- rhombohedral Pb3Te2I2 (R-3m): r2SCAN electronic permittivity 11.15
- beta-TeO3: r2SCAN electronic permittivity 4.53
- tetragonal BaC2: HSE06 electronic permittivity 3.23, lowest optical vibration at Γ 156 cm⁻¹, highest vibration at Γ, with the longitudinal shift 1923 cm⁻¹
- TaON (I41md): r2SCAN electronic permittivity 6.69, lowest optical vibration at Γ 99 cm⁻¹, highest vibration at Γ, with the longitudinal shift 848 cm⁻¹
- LuThO3Br (P4/nmm): r2SCAN electronic permittivity 4.29
- beta-Ga2Se3: r2SCAN electronic permittivity 6.94, lowest optical vibration at Γ 56 cm⁻¹, highest vibration at Γ, with the longitudinal shift 298 cm⁻¹; vs experimental value: Ga2Se3 (phase not stated): electronic permittivity 8.9
- orthorhombic HgBa2O3 (Immm): r2SCAN electronic permittivity 5.38
- tetragonal GaCuBr4 (P-42c): r2SCAN electronic permittivity 3.72, lowest optical vibration 42 cm⁻¹, highest vibration at Γ, with the longitudinal shift 277 cm⁻¹, frequency of Cu with the other atoms held 108 cm⁻¹
- tetragonal Na3BN2 (P42/mnm): r2SCAN electronic permittivity 3.15, lowest optical vibration 59 cm⁻¹, highest vibration at Γ, with the longitudinal shift 1710 cm⁻¹, polar coupling factor 1/ε∞ − 1/ε0 0.233
- ScMgCuAsP (P3m1): r2SCAN electronic permittivity 15.25, lowest optical vibration at Γ 104 cm⁻¹, highest vibration at Γ, with the longitudinal shift 385 cm⁻¹
- Cs2Li2HfTe4 (C2/m): r2SCAN electronic permittivity 6.43, lowest optical vibration 43 cm⁻¹, highest vibration at Γ, with the longitudinal shift 359 cm⁻¹, largest principal refractive index 2.81, largest principal Born charge of Hf 8.00 e
- trigonal Mo2ScKO8 (P-3m1): r2SCAN electronic permittivity 3.13, lowest optical vibration 52 cm⁻¹, highest vibration at Γ, with the longitudinal shift 986 cm⁻¹, largest principal refractive index 1.79, largest principal Born charge of Sc 5.61 e
- monoclinic InLi2SbS4 (P2/c): r2SCAN electronic permittivity 11.20, lowest optical vibration -30 cm⁻¹, highest vibration at Γ, with the longitudinal shift 318 cm⁻¹, largest principal refractive index 3.55, mean Born charge of In 5.28 e
- Al2MgO4 spinel: r2SCAN electronic permittivity 2.90, lowest optical vibration at Γ 266 cm⁻¹, highest vibration at Γ, with the longitudinal shift 855 cm⁻¹; vs experimental value: electronic permittivity 2.96 (square of refractive index)
- Li3BN2 (P42/mnm): r2SCAN electronic permittivity 3.64, lowest optical vibration at Γ 98 cm⁻¹, highest vibration at Γ, with the longitudinal shift 1797 cm⁻¹, lowest polar vibration 138 cm⁻¹, static birefringence 2.23
- Ba2IrNbO6 (Fm-3m): r2SCAN electronic permittivity 6.89
- CsGaSe3 (P21/c): r2SCAN electronic permittivity 4.64
- orthorhombic Rb2Te2 (Pbam): r2SCAN electronic permittivity 5.57
- FeOCl-type ZrNI: r2SCAN electronic permittivity 5.84
- tetragonal Ca2KCs2F7 (I4/mmm): HSE06 electronic permittivity 2.07, lowest optical vibration at Γ -33 cm⁻¹, highest vibration at Γ, with the longitudinal shift 484 cm⁻¹
- ZrVO3(PO4) (P21/c): r2SCAN electronic permittivity 2.88, lowest optical vibration 37 cm⁻¹, highest vibration at Γ, with the longitudinal shift 1217 cm⁻¹, largest principal refractive index 1.72, largest principal Born charge of Zr 6.66 e
- 3R-AlCuO2: r2SCAN electronic permittivity 5.25, lowest optical vibration at Γ 158 cm⁻¹, highest vibration at Γ, with the longitudinal shift 881 cm⁻¹; vs experimental value: electronic permittivity 3.6 (single crystal, along c, refractive index from interference fringes)
- rhombohedral Cd2P2Se6 (R-3): r2SCAN electronic permittivity 6.96
- LiSb5S8 (P-1): r2SCAN electronic permittivity 9.98
- tetragonal Zr3SiO8 (I-42m): r2SCAN electronic permittivity 4.62, lowest optical vibration at Γ 131 cm⁻¹, highest vibration at Γ, with the longitudinal shift 926 cm⁻¹
- cubic GaKRb2F6: r2SCAN electronic permittivity 2.05, lowest optical vibration at Γ -40 cm⁻¹, highest vibration at Γ, with the longitudinal shift 549 cm⁻¹
- PbHgO2 (R-3m): r2SCAN electronic permittivity 5.49, lowest optical vibration at Γ 34 cm⁻¹, highest vibration at Γ, with the longitudinal shift 689 cm⁻¹, mean frequency of the polar vibrations 38 cm⁻¹
- Ra2LaI2Br5 (P21/m): r2SCAN electronic permittivity 3.86
- rhombohedral GaSi2P (R3m): r2SCAN electronic permittivity 10.86, lowest optical vibration at Γ 100 cm⁻¹, highest vibration at Γ, with the longitudinal shift 512 cm⁻¹, polar coupling factor 1/ε∞ − 1/ε0 0.0071
- monoclinic MoZnO4: LDA electronic permittivity 6.28, lowest optical vibration at Γ 104 cm⁻¹, highest vibration at Γ, with the longitudinal shift 889 cm⁻¹, total width of the hyperbolic ranges 580 cm⁻¹
- orthorhombic NbSm3O7 (Ama2): r2SCAN electronic permittivity 4.53, lowest optical vibration at Γ 57 cm⁻¹, highest vibration at Γ, with the longitudinal shift 828 cm⁻¹, mean frequency of the polar vibrations 117 cm⁻¹
- rhombohedral KF3 (R-3m): r2SCAN electronic permittivity 2.56